First-principles data

We ran DFT-PBEsol on Y2AsO2 in I4/mmm, tetragonal (remark: without LO-TO splitting) and found that its highest phonon wavenumber at q = 0 (without LO–TO splitting) is 567 cm^-1. When YLuPdZnO6 in R3 is calculated with DFT-r2SCAN, the electron band mass is 2.19 m_e. When Ba2SrZn3O6 in C2, monoclinic is calculated with r²SCAN+D3(BJ), the mean high-frequency relative permittivity is 3.811 and the n_∞ (orientational average) is 1.952. We ran DFT-PBEsol on Li2Ta3Nb3O16 in C2, monoclinic and found that its harmonic mean of the directional hole effective masses is 1.927 m_e, its Hill shear modulus is 60.64 GPa, its modulus of elasticity (Hill average) is 153.3 GPa, its max. Γ phonon freq. (computed cell) is 887.8 cm^-1, its ΔH_mix relative to LiTa3O8 (C2/c) and LiNb3O8 (C2/c) is 0.414 meV atom⁻¹ and its ν (Hill average) is 0.264. When Cd2Hg2ZnS5 in R3m is calculated with DFT-PBEsol, the lowest ω_opt(Γ) (< 0 if imaginary) is 21.45 cm^-1. We ran PET-OMat-S (machine-learned potential) on BeCu2SiTe4 in I-4, tetragonal and found that its C44 is 38.91 GPa, its ν (Hill average) is 0.271, its longitudinal acoustic velocity (polycrystalline average) is 4.090 km/s, its aggregate shear-wave velocity V_S is 2.293 km/s and its Debye temperature (elastic) is 258.3 K. We ran DFT-PBEsol on TiNbC2 in Pmm2 (on the lattice of WNbC2) (remark: without LO-TO splitting) and found that its highest phonon wavenumber at q = 0 (without LO–TO splitting) is 578 cm^-1. We ran r²SCAN+D3(BJ) on rhombohedral bismuth selenide in R-3m, rhombohedral (ε_[0001] = -1.5%, uniaxial) and found that its average transverse strain is 0.290 %. When GaAl3N4 in P-43m, cubic (at a pressure of 5 GPa) is calculated with DFT-HSE06, the theoretical smallest direct gap is 4.685 eV. In experiments on Al0.75Ga0.25N (alloy, wurtzite, P63mc), the band gap is 5.25 eV (film, 300 K, deep-UV photoluminescence). When Ba2SnOS3 in Immm is calculated with DFT-HSE06, the aggregate shear-wave velocity V_S is 2.511 km/s and the Debye temperature (elastic) is 288.3 K. When In3GaN4 in I-42m, tetragonal ((001)-plane biaxial strain: +1%) is calculated with DFT-PBEsol, the mean atomic volume is 14.5 Å^3/atom. We ran SOGGA11 on Ga2AlB2P5 in Cm, monoclinic and found that its theoretical energy band gap is 0.00 eV. We ran DFT (LDA) on AlB2PAs2 in Imm2, orthorhombic (ε_[010] = +1.2%, uniaxial) and found that its theoretical energy band gap is 0.61 eV. We ran r²SCAN+rVV10 on FrRbCuAgTe2 in C2/m, monoclinic and found that its mean atomic volume is 33.9 Å^3/atom. We ran PET-OMat-S (machine-learned potential) on MnCoNiIn in F-43m, cubic and found that its formation energy per atom is -0.04 eV/atom. We ran DFT-r2SCAN on K2NaOBr in P4/mmm, tetragonal and found that its mean atomic volume is 25.0 Å^3/atom. We ran PBEsol+D3 on zinc-blende InP in F-43m (+2.4% uniaxial strain along [110]) and found that its theoretical energy band gap is 0.35 eV. When unstrained InP (F-43m) is measured, the band gap is 1.34 eV (298 K). We ran SCAN+rVV10 on strontium peroxide (SrO2) in C2/c, monoclinic and found that its theoretical energy band gap is 3.45 eV. When Li2CdTi6C3 in Cm is calculated with PET-OMat-S (machine-learned potential), the formation energy per atom is -0.48 eV/atom. We ran HSE06+BSE on α-beryllium oxide and found that its lowest direct exciton binding energy is 0.714 eV, its optical gap (lowest bright exciton) is 8.924 eV and its refractive index n at 589 nm with electron-hole interaction is 1.771. As measured, it has an exciton binding energy of 175 meV (wurtzite) and a refractive index of 1.719 (bromellite (wurtzite type), at 589 nm). We ran DFT-PBEsol on Mg3CdGe8 in R-3m, rhombohedral (remark: without LO-TO splitting) and found that its highest phonon wavenumber at q = 0 (without LO–TO splitting) is 266 cm^-1. When CsRbV2N4 in F-43m, cubic (ε_[110] = -1%, uniaxial) is calculated with DFT-HSE06, the theoretical energy band gap is 1.30 eV. When Mo2Se3Te in P-6m2, hexagonal is calculated with HSE06+D3(BJ), the K_0 is 67 GPa. When fluorite-type platinum dialuminide is calculated with TM, the mean atomic volume is 17.0 Å^3/atom. As measured, it has a volume of 17.20 Å³/atom (diffraction). When CsNa2Au3Bi2 in R-3m is calculated with optPBE-vdW (remark: doubtful: it relaxed to a cell whose proportions differ from the given one's by over 8%), the mean atomic volume is 30.4 Å^3/atom. We ran r²SCAN+rVV10 on Ca2ZnO3 in Immm, orthorhombic and found that its mean atomic volume is 12.7 Å^3/atom. When MgZn4SeTe4 in Imm2, orthorhombic (ε_[001] = +2.4%, uniaxial) is calculated with DFT-HSE06, the theoretical smallest direct gap is 2.167 eV. We ran DFT-PBEsol on Li2HgSiS3Te in Cm, monoclinic and found that its electron band mass is 0.21 m_e. When zirconium disulfide (ZrS2) in P63mc, hexagonal is calculated with PET-OMat-S+D3(BJ) (machine-learned potential), the mean atomic volume is 22.0 Å^3/atom. We ran DFT-r2SCAN on SnGe3O8 in P2/m and found that its cell length a is 4.484 Å, its b lattice parameter is 2.958 Å, its c-axis length is 9.024 Å, its mass per unit volume is 6.445 g cm⁻³, its average nearest-neighbour interatomic distance is 1.903 Å and its β (conventional cell) is 90.34 °. When YNiCuZn in R3m, rhombohedral is calculated with vdW-DF-C09, the mean density of states in a window of roughly ±0.2 eV centred on E_F is 0.557 states/eV per atom and the mean Fermi velocity ⟨v_F⟩ is 5.264 10⁵ m/s. We ran DFT-HSE06 on YPdRhGe2 in I-4m2, tetragonal and found that its mean atomic volume is 17.6 Å^3/atom.